DFT results

As measured, LiTaO3 (R3c) has a formation enthalpy of -1416 kJ/mol (rhombohedral, powder, 298 K, oxide melt solution calorimetry with thermochemical cycle). We ran RPA@r2SCAN on ferroelectric LiTaO₃ (space group R3c, No. 161) (remark: doubtful: it includes the strain energy of another functional's geometry) and found that its formation energy per atom is -2.9 eV per atom. We ran vdW-DF3-opt2 on Mg₂AuAlTe₄ (space group I4̄2m, No. 121) and found that its calculated Eg is 1.1 eV. When BeTiIrGa (space group F4̄3m, No. 216) is calculated with SCAN, the hole eff. mass (directional harmonic avg.) is 0.501 m_0. We ran CHGNet 0.3.0 (machine-learned potential) on ordered NbMo₂.₅W₂.₅ (space group P2/c, No. 13) ((001) in-plane biaxial strain of +1%, no out-of-plane cell relaxation) and found that its E(ε) − E(0) is 5.519 meV per atom and its average in-plane stress (tensile positive) is 5.338 GPa.